Simulation summary

Cu3Al2GaTe6 (P31m, no. 157) by hybrid DFT (HSE06) => calculated VBM–CBM gap 0.00 eV
scheelite-type CaMoO4 (I41/a), (101) surface, 9.5 Å film by DFT (r2SCAN) => calculated VBM–CBM gap 4.10 eV [experiment: bulk CaMoO4 (I41/a): band gap = 3.87 eV (powder, optical band gap)]